Computed values

PBEsol gives L12 TaRh₃ (+2.4% uniaxial deformation along [001]) a theoretical E_gap of 0.0 eV.
HISS gives ordered GeS₀.₅Te₁.₅ (#8) a theoretical E_gap of 0.9 eV.
HSE06 predicts that LiO (#12) has a theoretical E_gap of 4.9 eV. In the lab, LiO (P63/mmc) shows an optical gap of 3.0 eV (powder, 295 K, UV/Vis diffuse reflectance).
GW (G₀W₀@r²SCAN) predicts that BaCN₂ (#166) (+0.5% isotropic strain within the (0001) plane) has a theoretical E_gap of 4.6 eV.
HSE06 predicts that Zr₃Bi (#194) has a theoretical E_gap of 0.0 eV. When Zr3Bi (phase not stated) is measured, the band gap is 0 eV (a metal, no gap).
r2SCAN predicts that RbZnScBr₆ (#149) has a theoretical E_gap of 3.4 eV.
r2SCAN predicts that Sr₄SiGeO₈ (#22) ([100]–[001] shear strain: +2.25%) has a theoretical E_gap of 4.3 eV.
PBEsol+DMFT gives CuSiO₃ (#51) (-1.5% uniaxial deformation along [010]) (remark: not the ground state) a theoretical E_gap of 3.8 eV. Measurements on unstrained CuSiO3 (dehydrated dioptase, R-3) find a band gap of 3.52 eV (powder, 300 K, UV-VIS reflectance).
PBEsol+DMFT gives Ta2V2CN3 (P3m1) a theoretical E_gap of 0.0 eV.
HSE06 gives Zn₂Hg₂SeTe₃ (#156) ((101̄0)-plane biaxial strain: -2.4%, cell clamped out of plane) a theoretical E_gap of 0.4 eV.
r²SCAN+SOC predicts that InAlB₂SbP₃ (#25) has a theoretical E_gap of 0.0 eV.
HSE06+D3(BJ) gives montroydite (HgO) a theoretical E_gap of 2.2 eV. When it is measured, the band gap is 2.2 eV (at an unstated temperature).